When corundum-type In2S3 (+2.4% biaxial strain in the (0001) plane, other dimensions held) is calculated with MACE-MPA-0 (machine-learned potential), the strain energy per atom is 14.40 meV per atom and the average in-plane stress (σ_xx + σ_yy)/2 (tensile > 0) is 3.987 GPa. When Hf1 N3 Ti1 V1 [#156] is calculated with GGA-PBEsol, the atomic volume is 9.7 Å³/atom. We ran GGA-PBEsol on Mo1 O12 Re2 Se1 [#99] and found that its softest optical mode frequency at q = 0 (negative if unstable) is -212.4 cm^-1. We ran r²SCAN on ordered SnS0.375Se0.625 [#12] (on the lattice of Ge8S3Se5) and found that its mean nearest-neighbor separation is 2.738 Å and its average distance from the Sn site to its 6 nearest neighbors is 2.767 Å. When Ge2 S3 Sn1 [#164] is calculated with SevenNet-l3i5 (machine-learned potential), the C44 is 44.46 GPa, the polycrystalline Poisson's ratio ν (Hill average) is 0.288, the polycrystalline longitudinal elastic wave velocity v_l is 4.616 km s⁻¹, the v_t (polycrystal) is 2.518 km s⁻¹ and the elastic-constant Debye temperature T_D is 299.2 K. When GaAl6N7 [R3m] (-1.5% biaxial strain in the (0001) plane) is calculated with GGA-PBEsol, the atomic volume is 10.4 Å³/atom. When CsRbTiCl6 [F-43m] is calculated with HSE, the calculated bandgap energy is 3.60 eV. When Al1 In2 P3 [#156] is calculated with HSE06@PBE, the calculated direct band gap is 1.973 eV. We ran PBE+U on Al1 Co1 O5 Sr2 [#46] and found that its a-axis length is 15.30 Å, its b-axis length is 5.772 Å and its c lattice constant is 5.434 Å. We ran GGA-PBE on LuPtBi [P42/mmc] and found that its calculated bandgap energy is 0.00 eV. When F10 Fe2 Mg1 Zn1 [#5] is calculated with r²SCAN (remark: not the ground state; doubtful), the harmonic mean of the directional hole effective masses is 4.727 m_e. We ran GGA-PBE on O4 Sn1 W1 [#123] (+2.4% biaxial strain in the (110) plane, other dimensions held) (remark: doubtful) and found that its strain energy per atom is 19.10 meV per atom. When ferroelectric LiTaO3 [#161] is calculated with GGA-PBEsol, the atomic volume is 10.5 Å³/atom. In the lab, it shows a volume of 10.56 Å³/atom (diffraction). When Mg5 O6 Zn1 [#65] (at 7.5 GPa) is calculated with r²SCAN, the harmonic mean of the directional hole effective masses is 0.821 m_e. We ran GGA-PBE on Mo1 O9 Re2 [#123] and found that its density of electronic states g(E) within roughly 0.4 eV on either side of the Fermi level is 0.190 states/eV per atom. We ran SCAN on Co2 Fe5 Ni1 Pd2 [#38] and found that its magnetic moment is 2.00 Bohr magnetons per atom. When K6 O7 Si2 [#14] (+1.6% uniaxial strain along [010]) is calculated with GGA-PBEsol (remark: doubtful), the harmonic mean of the directional hole effective masses is 7.717 m_e. When Fe9PtPd2 [P4/mmm] is calculated with GGA-PBEsol, the formation energy is 0.05 eV atom⁻¹. We ran GGA-PBE on Pb5S4Se [R-3m] (-0.8% uniaxial strain along [1-100]) and found that its calculated direct band gap is 0.464 eV. We ran GGA-PBEsol on Mg4 S2 Se1 Te1 [#65] and found that its harmonic mean of the directional hole effective masses is 0.345 m_e. When Nb2 Si5 Ta2 W1 [#166] is calculated with PET-OMat-S (machine-learned potential), the formation energy is 0.01 eV atom⁻¹. When Co2PtNi [Cmmm] (-1.5% uniaxial strain along [001]) is calculated with GGA-PBEsol, the density of electronic states g(E) within roughly 0.2 eV on either side of the Fermi level is 1.078 states/eV per atom, the average Fermi velocity is 3.273 10⁵ m/s, the DOS spin polarization near E_F is -65.82 %, the maximum site-projected spin moment is 1.683 Bohr magnetons, the strain energy per atom is 3.318 meV per atom and the σ_uniaxial (tensile > 0) is -6.264 GPa. We ran GGA-PBEsol on Co1 O1 Se1 Sr1 [#63] and found that its magnetic moment is 0.65 Bohr magnetons per atom. When Al2 As1 Ga2 P3 [#38] (+2.4% uniaxial strain along [010]) is calculated with PBEsol+D3, the atomic volume is 21.1 Å³/atom. We ran GGA-PBEsol on D022 NbGa3 (at 5 GPa) and found that its softest optical mode frequency at q = 0 (negative if unstable) is 96.48 cm^-1. When N1 W1 Zr1 [#156] (on the lattice of ZrWC) is calculated with SCAN, the calculated bandgap energy is 0.00 eV. We ran GGA-PBEsol on C2 Si1 Ti1 [#156] (on the lattice of HfSiC2) and found that its harmonic mean of the directional hole effective masses is 0.709 m_e. When B1 In1 Sb2 [#156] is calculated with GGA-PBE, the formation energy is 0.44 eV atom⁻¹. We ran DFT-LDA on FeV2O6 [C2/m] and found that its density of electronic states g(E) within roughly 0.2 eV on either side of the Fermi level is 0.534 states/eV per atom, its DOS spin polarization near E_F is -99.99 % and its maximum site-projected spin moment is 3.424 Bohr magnetons. When α-TiNBr [Pmmn] (-1.5% uniaxial strain along [001]) is calculated with GLLB-SC, the calculated direct band gap is 1.618 eV. We ran PET-OMat-S (machine-learned potential) on CuAl [Pm-3m] (on the lattice of NiAl) (remark: without LO-TO splitting) and found that its ω_max(Γ) is 301 cm^-1. We ran vdW-DF-C09 on B1 Ga1 N1 P1 [#156] and found that its atomic volume is 13.0 Å³/atom.